DFT results

NbTiCN in R3m, at 7.5 GPa; DFT-r2SCAN; density of states within about 0.2 eV of the Fermi level 0.329 states/eV per atom; mean Fermi velocity 6.603 10⁵ m/s
GaAsSSe3 in P1; DFT-HSE06; energy of formation -0.30 eV per atom
Sr2CaMgO4 in I-4m2; DFT-PBEsol; volume 14.3 Å³ per atom
Zr6PtSb2 in P-62m, +2.4% biaxial strain in the (11-20) plane; DFT-r2SCAN; lattice constant a 7.953 Å; lattice constant c 3.804 Å; density 8.034 g/cm³; mean distance to the nearest neighbour 2.886 Å; shortest distance from Sb to its first shell of neighbours 2.978 Å; longest distance from Sb to its first shell of neighbours 3.091 Å
Nb5Pt3 in Cmmm; DFT-HSE06; lowest optical phonon at the zone centre (negative if imaginary) 49.42 cm⁻¹
K5H4F in R-3m, +1.2% shear strain between [0001] and [11-20]; DFT-HSE06; calculated band gap 4.53 eV
KSrRhF6 in P312, +1.5% biaxial strain in the (11-20) plane; DFT-HSE06; calculated band gap 4.50 eV
BP in R-3m; MS2; volume 11.6 Å³ per atom [observed: BP (F-43m): volume = 11.77 Å³/atom (diffraction)]
ordered In0.25Ga0.25Al0.5P in Cm, -4.5% biaxial strain in the (001) plane; DFT-r2SCAN; calculated band gap 1.26 eV
Y2AuZn in P4/mmm; DFT-HSE06 (remark: without LO-TO splitting); top optical phonon 168 cm⁻¹
α-Rb2Te in Pnma; DFT-r2SCAN; energy of formation -1.20 eV per atom
ordered KNa0.5Li0.5S0.5Se0.5 in Pmm2; WC; elastic Debye temperature 271.9 K
MgCd3Hg2S6 in P3m1; r2SCAN+D3(BJ)-ATM+SOC; mean electron mass 0.13 electron masses
Ag5Sn in R32; vdW-DF3-opt2; density of states within about 0.2 eV of the Fermi level 0.273 states/eV per atom
Bi2InTeSe3Cl in Cm; PBEsol+D3; volume 26.5 Å³ per atom
TaW5 in Cmmm; HISS (remark: without LO-TO splitting); top optical phonon 239 cm⁻¹
Ba2Au in P-3m1; PET-OMat-S (machine-learned potential); elastic constant C11 22.74 GPa; elastic constant C12 4.35 GPa; elastic constant C13 -0.89 GPa; elastic constant C33 -0.12 GPa; elastic constant C44 0.06 GPa
Y2LiSb4 in P-4m2; DFT-PBEsol; energy of formation -0.75 eV per atom
SnGeSi in P3m1, -1% biaxial strain in the (0001) plane; DFT-HSE06 (remark: doubtful); calculated smallest direct gap 0.216 eV
LiBaAs in P63/mmc; SOGGA11-X; calculated band gap 3.01 eV
Ti6NbAlC4 in P-6m2; SOGGA; energy of formation -0.72 eV per atom
ErAuCu4 in F-43m; DFT-PBEsol; density of states within about 0.2 eV of the Fermi level 1.389 states/eV per atom; spin polarisation near the Fermi level -56.52 %; largest spin moment on one atom 2.594 μB
KNa2Sc3Se6 in Cm; r2SCAN+D3(BJ) (remark: doubtful: it includes the strain energy of another functional's geometry); energy of mixing from KScSe2 and NaScSe2 in the R3m structure 13.42 meV/atom
TiTaNi2Al4 in Pmm2; DFT (LDA); density of states within about 0.2 eV of the Fermi level 0.720 states/eV per atom
CaZnSi2N4 in I-4; r2SCAN+D4 (remark: doubtful); hole mass (harmonic mean over directions) 2.997 m_e
tetragonal GeO2, -2% uniaxial strain along [001]; DFT-r2SCAN; energy relative to the unstrained cell 5.794 meV/atom; uniaxial stress, positive in tension -9.774 GPa
CoNi3 in R-3m; DFT-HSE06; calculated band gap 0.00 eV
BeZn2Se3 in P3m1, at 1 GPa; DFT-PBEsol; static permittivity 9.3
ordered Mg0.5Zn0.5ZrRh in Imma; MACE-MPA-0 (machine-learned potential); bulk modulus 103 GPa
MnCo4Al2In in Pmmm; DFT-r2SCAN (remark: doubtful); density of states within about 0.2 eV of the Fermi level 0.362 states/eV per atom; spin polarisation near the Fermi level 49.90 %; largest spin moment on one atom 3.321 μB
NaClF6 in R-3; PBEsol+D3(BJ) (remark: doubtful); mean electron mass 1.98 electron masses
YBiO2I2 in P4mm, +2% biaxial strain in the (001) plane; MACE-MPA-0+D3(BJ) (machine-learned potential); volume 24.5 Å³ per atom